DFT results

AlSn2 (I4/mmm); PBE; unit-cell parameter a: 3.389 Å; unit-cell parameter c: 12.66 Å; mass per unit volume: 6.037 g/cm^3; ⟨dNN⟩: 3.057 Å
AlB3N4 (Imm2), pressurized to 4 GPa; r²SCAN+D3(BJ); unit-cell parameter a: 2.615 Å; unit cell dimension b: 12.36 Å; unit-cell parameter c: 4.670 Å; mass per unit volume: 2.539 g/cm^3; ⟨dNN⟩: 1.488 Å; shortest center-to-vertex distance in the Al coordination polyhedron: 1.645 Å
PdPtSi2 (Pmn21); r2SCAN; unit-cell parameter a: 3.564 Å; unit cell dimension b: 5.579 Å; unit-cell parameter c: 6.014 Å; mass per unit volume: 9.934 g/cm^3; ⟨dNN⟩: 2.424 Å; shortest center-to-vertex distance in the Pd coordination polyhedron: 2.413 Å
CSi5 (P-6m2), biaxial ε∥ = -0.5%, (0001) plane; r2SCAN; unit-cell parameter a: 3.558 Å; unit-cell parameter c: 18.10 Å; mass per unit volume: 2.551 g/cm^3; ⟨dNN⟩: 2.125 Å; shortest center-to-vertex distance in the Si coordination polyhedron: 1.925 Å; d_max from Si to its first coordination shell: 2.353 Å
Sn6Mn6V (P6/mmm); PBE; unit-cell parameter a: 5.373 Å; unit-cell parameter c: 8.980 Å
ZnCl2 (Pna21), -2.4% uniaxial strain along [010]; PBEsol; unit-cell parameter a: 6.427 Å; unit cell dimension b: 7.625 Å; unit-cell parameter c: 6.118 Å; mass per unit volume: 3.019 g/cm^3; ⟨dNN⟩: 2.264 Å; shortest center-to-vertex distance in the Zn coordination polyhedron: 2.263 Å; vs observed: ZnCl2 (Pna21): a = 6.443, b = 7.693, c = 6.125 Å (X-ray diffraction, on the paper's own axes); unstrained ZnCl2 (δ, Pna21): density = 2.98 g/cm³ (calculated from lattice parameters)
NbNaO3 (Amm2), ε_[010] = -1%, uniaxial; PBEsol; unit-cell parameter a: 3.917 Å; unit cell dimension b: 5.539 Å; unit-cell parameter c: 5.675 Å; mass per unit volume: 4.421 g/cm^3; ⟨dNN⟩: 2.012 Å; shortest center-to-vertex distance in the Nb coordination polyhedron: 1.872 Å; vs observed: unstrained NbNaO3 (orthorhombic, Pbcm): density = 4.55 g/cm³
Cd3Pt3Ge2 (Pmm2); PBEsol; unit-cell parameter a: 3.967 Å; unit cell dimension b: 6.871 Å; unit-cell parameter c: 5.299 Å; mass per unit volume: 12.28 g/cm^3; ⟨dNN⟩: 2.643 Å
KRbS3 (Cmc21), ε_[001] = +3%, uniaxial; PBEsol; unit-cell parameter a: 7.328 Å; unit cell dimension b: 9.915 Å; unit-cell parameter c: 7.701 Å; mass per unit volume: 2.621 g/cm^3; ⟨dNN⟩: 2.532 Å; shortest center-to-vertex distance in the K coordination polyhedron: 3.088 Å
K2CuSb (Cmcm), +1% biaxial strain in the (001) plane; r2SCAN; unit-cell parameter a: 10.65 Å; unit cell dimension b: 7.975 Å; unit-cell parameter c: 6.186 Å; mass per unit volume: 3.330 g/cm^3; ⟨dNN⟩: 3.037 Å; shortest center-to-vertex distance in the Sb coordination polyhedron: 2.504 Å
WMoN2Br2 (P-6m2); PBE+D3(BJ); unit-cell parameter a: 3.033 Å; unit-cell parameter c: 10.91 Å; mass per unit volume: 8.933 g/cm^3; ⟨dNN⟩: 2.356 Å
ordered Zr0.5Ti0.5O2 (I-4m2), ε_[110] = -0.5%, uniaxial; PBEsol; unit-cell parameter a: 3.882 Å; unit-cell parameter c: 10.16 Å; mass per unit volume: 4.403 g/cm^3; ⟨dNN⟩: 1.979 Å; shortest center-to-vertex distance in the O coordination polyhedron: 1.967 Å; d_max from O to its first coordination shell: 2.172 Å; vs observed: unstrained Zr0.5Ti0.5O2 (orthorhombic, Pbcn): density = 5.15 g/cm³ (theoretical density from unit cell)
CrSmSr2Te5 (Cmc21); PBE; unit-cell parameter a: 4.514 Å; unit cell dimension b: 19.88 Å; unit-cell parameter c: 13.67 Å
Nb2O5 (Pmm2); PBEsol; unit-cell parameter a: 3.807 Å; unit cell dimension b: 7.314 Å; unit-cell parameter c: 6.184 Å; mass per unit volume: 5.126 g/cm^3; ⟨dNN⟩: 1.917 Å; shortest center-to-vertex distance in the Nb coordination polyhedron: 1.882 Å; vs observed: Nb2O5 (phase not stated): density = 4.47 g/cm³
Ga2Sc8InYN12 (C2/m); r2SCAN; unit-cell parameter a: 9.031 Å; unit cell dimension b: 9.025 Å; unit-cell parameter c: 7.145 Å; mass per unit volume: 5.235 g/cm^3; ⟨dNN⟩: 2.212 Å; lattice angle β of the conventional cell: 108.4 °
VHf2C3 (C2/m), ε_[010] = +2%, uniaxial; PBE; unit-cell parameter a: 13.81 Å; unit cell dimension b: 3.247 Å; unit-cell parameter c: 6.331 Å; mass per unit volume: 10.67 g/cm^3; ⟨dNN⟩: 2.189 Å; shortest center-to-vertex distance in the V coordination polyhedron: 2.111 Å
WS3 (P-421m), pressurized to 1 GPa; PBE+D3(BJ); unit-cell parameter a: 10.97 Å; unit-cell parameter c: 3.678 Å; mass per unit volume: 4.201 g/cm^3; ⟨dNN⟩: 2.173 Å; shortest center-to-vertex distance in the S coordination polyhedron: 2.130 Å; d_max from S to its first coordination shell: 2.305 Å
YSc5GaN7 (Cm), +0.8% biaxial strain in the (001) plane; PBEsol; unit-cell parameter a: 10.63 Å; unit cell dimension b: 3.204 Å; unit-cell parameter c: 9.590 Å; mass per unit volume: 4.928 g/cm^3; ⟨dNN⟩: 2.195 Å; shortest center-to-vertex distance in the Ga coordination polyhedron: 2.091 Å
MgZnO2 (R3m), -2.4% biaxial strain in the (0001) plane; PBEsol; unit-cell parameter a: 3.157 Å; unit-cell parameter c: 15.99 Å; mass per unit volume: 4.392 g/cm^3; ⟨dNN⟩: 1.951 Å; shortest center-to-vertex distance in the Mg coordination polyhedron: 1.941 Å; d_max from Mg to its first coordination shell: 1.965 Å
BiAgPCl (Pmn21), ε_[100] = -1.5%, uniaxial; PBE+D3(BJ); unit-cell parameter a: 4.007 Å; unit cell dimension b: 10.71 Å; unit-cell parameter c: 4.298 Å; mass per unit volume: 6.902 g/cm^3; ⟨dNN⟩: 2.552 Å; shortest center-to-vertex distance in the Bi coordination polyhedron: 2.704 Å
VGaC2 (P3m1); PBE; unit-cell parameter a: 3.306 Å; unit-cell parameter c: 15.91 Å; mass per unit volume: 4.787 g/cm^3; ⟨dNN⟩: 1.939 Å; shortest center-to-vertex distance in the V coordination polyhedron: 1.796 Å; d_max from V to its first coordination shell: 2.012 Å
ordered W0.5Mo0.5 (Pmm2), ε_[010] = +1.2%, uniaxial; PBEsol; unit-cell parameter a: 4.422 Å; unit cell dimension b: 4.499 Å; unit-cell parameter c: 6.266 Å; mass per unit volume: 14.91 g/cm^3; ⟨dNN⟩: 2.708 Å; shortest center-to-vertex distance in the W coordination polyhedron: 2.707 Å
GeC (P63/mmc); r²SCAN+D3(BJ); unit-cell parameter a: 3.212 Å; unit-cell parameter c: 7.244 Å; mass per unit volume: 4.344 g/cm^3; ⟨dNN⟩: 1.854 Å; shortest center-to-vertex distance in the Ge coordination polyhedron: 1.854 Å; d_max from Ge to its first coordination shell: 1.854 Å
GaAl3As4 (Amm2), -1.2% biaxial strain in the (100) plane; PBEsol; unit-cell parameter a: 4.049 Å; unit cell dimension b: 7.934 Å; unit-cell parameter c: 11.21 Å; mass per unit volume: 4.155 g/cm^3; ⟨dNN⟩: 2.438 Å; shortest center-to-vertex distance in the As coordination polyhedron: 2.436 Å
GeSi2 (Cm), pressurized to 6 GPa; PBE; unit-cell parameter a: 14.30 Å; unit cell dimension b: 3.837 Å; unit-cell parameter c: 9.176 Å; mass per unit volume: 3.536 g/cm^3; ⟨dNN⟩: 2.339 Å; shortest center-to-vertex distance in the Si coordination polyhedron: 2.314 Å
MnLi3F7 (R3m); PBE+U; unit-cell parameter a: 6.107 Å; unit-cell parameter c: 13.42 Å
PbMg7Se6Te2 (Amm2), ε_[001] = +1.2%, uniaxial; PBEsol; unit-cell parameter a: 4.311 Å; unit cell dimension b: 17.36 Å; unit-cell parameter c: 12.52 Å; mass per unit volume: 3.921 g/cm^3; ⟨dNN⟩: 2.618 Å; shortest center-to-vertex distance in the Se coordination polyhedron: 2.550 Å
antiperovskite GaCr3N; PBE; unit-cell parameter a: 3.822 Å; mass per unit volume: 7.131 g/cm^3; ⟨dNN⟩: 2.069 Å; shortest center-to-vertex distance in the Ga coordination polyhedron: 2.702 Å; d_max from Ga to its first coordination shell: 2.702 Å; vs observed: a = 3.879 Å (cubic antiperovskite)
α-quartz GeO2 (P3121); LDA; unit-cell parameter a: 4.877 Å; unit-cell parameter c: 5.641 Å; mass per unit volume: 4.486 g/cm^3; ⟨dNN⟩: 1.755 Å; shortest center-to-vertex distance in the O coordination polyhedron: 1.755 Å; d_max from O to its first coordination shell: 1.762 Å; vs observed: a = 4.972, c = 5.684 Å (trigonal, C8 type), density = 4.228 g/cm³ (hexagonal, α-quartz type)
ordered MoSe0.5S1.5, isolated sheet; PBEsol; unit-cell parameter a: 6.337 Å; unit cell dimension b: 10.98 Å; ⟨dNN⟩: 2.410 Å; out-of-plane distance between the outermost atoms: 3.439 Å; shortest center-to-vertex distance in the Se coordination polyhedron: 2.516 Å; d_max from Se to its first coordination shell: 2.518 Å
sphalerite ZnTe; PBE; unit-cell parameter a: 6.183 Å; mass per unit volume: 5.422 g/cm^3; ⟨dNN⟩: 2.677 Å; vs observed: a = 6.101 Å, density = 5.636 g/cm³ (300 K)
In3GaAl2N6 (P3m1); PBE; unit-cell parameter a: 3.362 Å; unit-cell parameter c: 16.52 Å; mass per unit volume: 5.669 g/cm^3; ⟨dNN⟩: 1.996 Å; shortest center-to-vertex distance in the Ga coordination polyhedron: 1.950 Å; d_max from Ga to its first coordination shell: 2.032 Å